Calculated properties

zirconium tantalum aluminum carbide (ZrTa2AlC4) [P1, No. 1]
functional: N12
theoretical bandgap: 0.0 eV

francium sodium thallium chloride (Fr2NaTlCl6) [Fm-3m, No. 225], substitutional lithium on the sodium site (Li(Na)), substitution level 1/4
functional: HSE
theoretical HOMO-LUMO gap: 3.116 eV

Hf2Au3 [P4/nmm], (110) surface, 9.9 Å film
functional: DFT-LDA
WF: 4.8 eV

Mo3Ru [Pm-3n]
functional: HSE
density of states within about 0.4 eV of the Fermi energy: 0.851 states/eV per atom

(311)-oriented bcc tantalum metal surface, 5.4 Å thick film
functional: vdW-DF2
WF: 4.2 eV
measured: Ta (body-centered cubic, Im-3m): work function 4.12 eV (thermionic)

scheelite-type barium molybdate, substitutional rhodium on the molybdenum site (Rh(Mo)), substitution level 1/4
functional: TM
net spin magnetisation per cell: 1.002 μB
highest spin moment of any atom: 0.412 μB

(010)-oriented CdGePAs surface [Cc, No. 9], 12.4 Å thick film
functional: HSE
theoretical bandgap: 1.4 eV

VSb2Se4 [P-1, No. 2], substitutional molybdenum on the vanadium site (Mo(V)) (site 1 of 2), substitution level 1/4
functional: HSE
remark: doubtful: it includes the strain energy of another functional's geometry
energy of substitution: 3.1 eV

intermetallic Pt9CuIn2 [P4/mmm, No. 123], neutral interstitial carbon (C(i)), simulation box of 24 atoms
functional: r²SCAN
density of states within about 0.4 eV of the Fermi energy: 0.678 states/eV per atom

(100)-oriented Rb2MgCl2Br2 surface [I4/mmm, No. 139], 12.5 Å thick film
functional: r²SCAN
theoretical bandgap: 4.5 eV

HfSn3S7Se [R3m], Ga substituting for Sn, 1 in 12
functional: r2SCAN+D3(BJ)
energy of substitution: 0.9 eV

tetragonal potassium niobium oxide, substitutional ruthenium on the niobium site (Ru(Nb)), substitution level 1/8
functional: TASK
net spin magnetisation per cell: 3.007 μB
highest spin moment of any atom: 1.961 μB

Zn2Ti3O8 [C2/m], Sb substituting for Zn, 1 in 4
functional: PET-OMat-S (machine-learned potential)
energy of substitution: 1.7 eV

AlB2-type yttrium diboride
functional: rev-vdW-DF2
density of states within about 0.4 eV of the Fermi energy: 0.344 states/eV per atom

(10-10)-oriented intermetallic KSrBi surface [P6_3/mmc, No. 194], 5.1 Å thick film
functional: HSE
remark: doubtful: it includes the strain energy of another functional's geometry
surface formation energy: 0.8 J/m2

InGa5P4As2 [C222, No. 21], substitutional silicon on the gallium site (Si(Ga)) (site 1 of 3), substitution level 1/10
functional: HSE
remark: doubtful: it includes the strain energy of another functional's geometry
energy of substitution: 1.8 eV

Hf5S6Se2Te2 [Cm]
functional: GGA-PBEsol
theoretical HOMO-LUMO gap: 0.126 eV

CuNb2O6 [P-1], Fe substituting for Cu, 1 in 4
functional: HSE
remark: not the ground state
theoretical HOMO-LUMO gap: 0.240 eV
net spin magnetisation per cell: 7 μB
highest spin moment of any atom: 4.207 μB

Gd2O3 [Ia-3], Sr substituting for Gd (site 1 of 2), 1 in 16
functional: GGA-PBEsol
theoretical max. energy gap near EF: 2.849 eV
theoretical HOMO-LUMO gap: 0.000 eV
measured: undoped Gd2O3 (bixbyite, Ia-3): band gap 5.3 eV

ytterbium magnesium germanide (YbMgGe) [Pnma, No. 62]
functional: SevenNet-l3i5 (machine-learned potential)
V/N: 23 A^3/atom

(010)-oriented intermetallic LaYIrGa surface [Amm2, No. 38], 6.2 Å thick film
functional: BEEF-vdW
WF: 3.3 eV

lanthanum zinc platinum oxide (La2ZnPtO6) [R-3, No. 148], (11-20)-oriented surface, 8.5 Å thick film
functional: HSE
⟨dNN⟩: 2.055 angstrom
z_max − z_min of the slab's atomic positions: 7.684 angstrom
minimum atomic pair distance r_min: 1.923 angstrom

ordered Cd0.6Zn0.4S0.4Te0.6 [Imm2, No. 44]
functional: Stillinger-Weber (force field)
Voigt–Reuss–Hill shear modulus: 19.76 GPa
E_VRH: 52.73 GPa
Hill-averaged Poisson ratio: 0.334
longitudinal sound speed in the polycrystalline material: 3.800 km/s
polycrystalline transverse sound velocity: 1.896 km/s
θD from elastic constants: 209.4 K

intermetallic Mg2Ga2Al3 [C2/m, No. 12]
functional: PET-MAD-S 1.6 (machine-learned potential)
formation energy from the elements: 0.0 eV/atom

lithium thallium chloride (Li2TlCl3) [P-4m2, No. 115]
functional: r2SCAN+rVV10
V/N: 23 A^3/atom

(110)-oriented ordered Hf1.5Zr0.5Pd surface [P4mm, No. 99], 9.3 Å thick film
functional: r²SCAN
⟨dNN⟩: 2.742 angstrom
z_max − z_min of the slab's atomic positions: 6.875 angstrom
minimum atomic pair distance r_min: 2.646 angstrom

Zr3HfTi2Ge2P [Amm2, No. 38]
functional: LAK
remark: doubtful: it includes the strain energy of another functional's geometry
formation energy from the elements: -0.9 eV/atom

lanthanum copper oxide (La2Cu2O5) [Pbam, No. 55], (010)-oriented surface, 5.2 Å thick film
functional: r2SCAN+D3(BJ)
surface formation energy: 1.0 J/m2

ordered InTe0.25Se0.375S0.375, substitutional nitrogen on the selenium site (N(Se)) (site 3 of 3) in a sheet, substitution level 1/6
functional: TASK
net spin magnetisation per cell: 1 μB
highest spin moment of any atom: 0.546 μB

manganese iron cobalt boride (MnFe6CoB4) [Cmm2, No. 35]
functional: HISS
density of states within about 0.4 eV of the Fermi energy: 0.247 states/eV per atom
DOS spin polarization near EF: -7.88 %
highest spin moment of any atom: 3.423 μB

(110)-oriented ScMoO4F surface [C2/m, No. 12], 10.5 Å thick film
functional: MS0
electron affinity: 4.8 eV

delafossite ScCuO2 [R-3m, No. 166]
functional: r²SCAN
V/N: 13 A^3/atom
measured: volume 12.75 Å³/atom (diffraction)